- Ti4ZnSiC2 (P-6m2, hexagonal): PET-OMat-S (machine-learned potential) atomic volume 13 A^3/atom
- In4GaAlAs6 (P3m1, trigonal), +2.4% biaxial strain in the (0001) plane: LDA E(ε) − E(0) 11.29 meV per atom, ⟨σ_∥⟩ (tension positive) 2.856 GPa
- Ga2AlAs3 (I-4m2, tetragonal): vdW-DF-cx Voigt–Reuss–Hill shear modulus 39.91 GPa, Hill Young's modulus E_H 99.84 GPa, C11 127.9 GPa, C12 24.15 GPa, C13 48.49 GPa
- CoTiF6 (Fm-3m): SCAN (remark: not the ground state) magnetization M 0.4 μB per atom
- NbFe3 (Fm-3m, cubic): PBEsol electronic density of states near the Fermi level (within about 0.2 eV) 0.510 states/eV per atom, average band velocity magnitude at E_F 3.363 10⁵ m/s, spin polarization near E_F 2.58 %, highest spin moment of any atom 2.511 Bohr magnetons
- wurtzite GaP: PBE+D3(BJ) computed band gap E_g 1.4 eV; vs experimental value: GaP (P63mc): band gap = 2.19 eV (nanostructure, film, 10 K, photoluminescence excitation)
- δ′-NbN (P63/mmc, hexagonal): revPBE (remark: doubtful: it includes the strain energy of another functional's geometry) ΔE relative to the B1 phase -156.2 meV per atom
- WReS3Se, two-dimensional structure, +3% uniaxial strain in its plane, at right angles to a shortest lattice vector, other dimensions held: MACE-MPA-0 (machine-learned potential) E(ε) − E(0) -3.580 meV per atom, in-plane uniaxial stress (+ tensile, − compressive) 2.819 N/m
- MgCdHgSe3 (P3m1): PBEsol lowest optical-branch frequency at the BZ center (negative for an imaginary mode) 23.40 cm⁻¹
- BeBrCl (Ima2): GW (G0W0@PBEsol) computed direct band gap 8.295 eV
- α-CsCl, at 1 GPa: HSE06@PBE computed direct band gap 6.578 eV; vs experimental value: CsCl (Pm-3m) at ambient pressure: band gap = 8.3 eV
- ZrN (Fm-3m, cubic), on the lattice of TiN: PBEsol electronic density of states near the Fermi level (within about 0.2 eV) 0.256 states/eV per atom, average band velocity magnitude at E_F 12.28 10⁵ m/s, Voigt–Reuss–Hill shear modulus 268.1 GPa, Hill Young's modulus E_H 710.2 GPa, C11 1522 GPa, C12 249.3 GPa; vs experimental value: unstrained ZrN (cubic rocksalt, Fm-3m): shear modulus = 157 GPa; unstrained ZrN (fcc, Fm-3m): Young's modulus = 510 GPa